Simulation summary

crystal	symmetry	system	method	remark	V/N [Å3/atom]	observed
Ru2AgNi	#99	-	SevenNet-0 (machine-learned potential)	-	14.1	-
β-Co	-	-	PBEsol	-	10.4	volume 11.13 Å³/atom (diffraction)
AlLiSe2	#160	-	PBE	-	23.8	-
ScGa2AlN4	P4mm	-	PBE	-	10.0	-
Al11NiTa4	#21	(001) biaxial strain, ε = +2%	LDA	-	15.6	-
Ca2AsF	#166	under 10 GPa pressure	PET-OMat-S (machine-learned potential)	-	18.4	-
ZrHf2SiO8	#65	-	MACE-MPA-0 (machine-learned potential)	-	11.6	-
CdAsTe3	#12	-	optB88-vdW	-	33.8	-
Zn2STe	P3m1	-	Stillinger-Weber (force field)	-	24.2	-
NbHfGe2O8	#115	-	PBE	-	10.9	-
ScGa3O6	#146	R3 atomic arrangement with 39% mixed pairs	PBEsol	-	10.2	-
PtCs2I6	#225	-	PET-OMat-S (machine-learned potential)	-	45.3	volume 40.73 Å³/atom (diffraction)
AgCuCl2	P3m1	+2.4% biaxial strain in the (0001) plane	PBE	-	23.8	-
SrMgTa2N4	I-4m2	-	PET-OMat-S (machine-learned potential)	-	12.2	-
millerite (NiS)	R3m	-	r2SCAN	-	13.6	volume 13.96 Å³/atom (diffraction)
LiCsSO4	#173	-	MACE-MPA-0 (machine-learned potential)	-	17.1	LiCsSO4 (Pnma): volume 16.25 Å³/atom (diffraction)
Sc4Y3N7	#166	R-3m atomic arrangement with 29% mixed pairs	PBEsol	-	12.5	-
ordered In1.5Ga0.5O3	#146	(11-20) biaxial strain, ε = +2.4%	PBEsol	-	12.2	-
SnHfSr2O6	#83	-	MACE-MPA-0 (machine-learned potential)	-	13.8	-
GaCuSTe	#160	uniaxially strained by +2% along [0001]	PET-MAD-S 1.6 (machine-learned potential)	-	23.2	-
ordered Ta0.625Nb0.375C	#166	-	r2SCAN	-	11.2	-
FeNi	#166	-	r2SCAN	-	11.2	FeNi (P4/mmm): volume 11.49 Å³/atom (diffraction)
PbZnSe2	P3m1	-	PET-MAD-S 1.6 (machine-learned potential)	-	30.3	-
W2Si	#140	-	PET-OMat-S (machine-learned potential)	-	14.7	-
Ga2ScTaBe2	#164	under 4 GPa pressure	AM05	-	13.6	-
CdHgZn2S4	P3m1	P3m1 order with 20% unlike pairs	PBEsol	-	22.0	-
ZrSc2BaO6	#155	-	PBE+U+D3(BJ)-ATM	-	13.2	-
HfZr3	P-6m2	-	r2SCAN	-	23.2	-
Ga2PbCeO6	#155	-	PBE	-	12.1	-
Cd3AsSb	#221	-	SevenNet-0 (machine-learned potential)	-	29.3	-
CsCl-type AgSc	-	-	PBEsol	-	19.4	volume 19.86 Å³/atom (diffraction)
LiNa5Se6	#38	-	LDA	doubtful	23.0	-